At the r²SCAN level, rhombohedral yttrium aluminum oxide (YAlO3) in R-3c shows a theoretical E_gap of 5.66 eV.
According to PBEsol, monoclinic iron molybdenum silicide (FeMoSi2) in P21 (+4.5% shear strain between [010] and [100]) has a theoretical E_gap of 0.00 eV.
At the r²SCAN level, tetragonal platinum selenide (PtSe) in P42/mmc (on the lattice of PtS) shows a theoretical E_gap of 0.69 eV.
At the HSE06@PBE level, monoclinic zinc indium gallium telluride (ZnInGaTe4) in C2 (+1.5% biaxial strain in the (001) plane) shows a theoretical E_gap of 1.49 eV.
According to PBEsol, rhombohedral SnGeCO in R3m has a theoretical E_gap of 0.38 eV.
According to LAK, hexagonal VSiC2 in P63mc has a theoretical E_gap of 0.00 eV.
At the PBEsol level, CrCdSTe in P3m1 (on the lattice of CrMnSTe) shows a theoretical E_gap of 0.00 eV.
At the LAK level, Hg2GeSe4 in I-4 (+0.5% biaxial strain in the (100) plane) shows a theoretical E_gap of 1.01 eV. In the lab, unstrained Hg2GeSe4 (low-temperature tetragonal, I-4) shows a band gap of 1.17 eV.
According to r²SCAN, TaPbS2 in P63/mmc has a theoretical E_gap of 0.00 eV. In the lab, it shows a band gap of 0 eV (a metal, no gap).
At the PBEsol level, rhombohedral indium aluminum phosphide (In4AlP5) in R3m (on the lattice of In4AlAs5) shows a theoretical E_gap of 0.31 eV. As measured, Al0.2In0.8P (P63mc) has a band gap of 1.8 eV (nanostructure, 300 K, broad cathodoluminescence peak assigned to the shell).
According to LDA, AuGaC2O6 in R-3 has a theoretical E_gap of 1.35 eV.
At the AM05 level, Nb2TiVSe8 in C2/m (+1.5% biaxial strain in the (001) plane) shows a theoretical E_gap of 0.00 eV.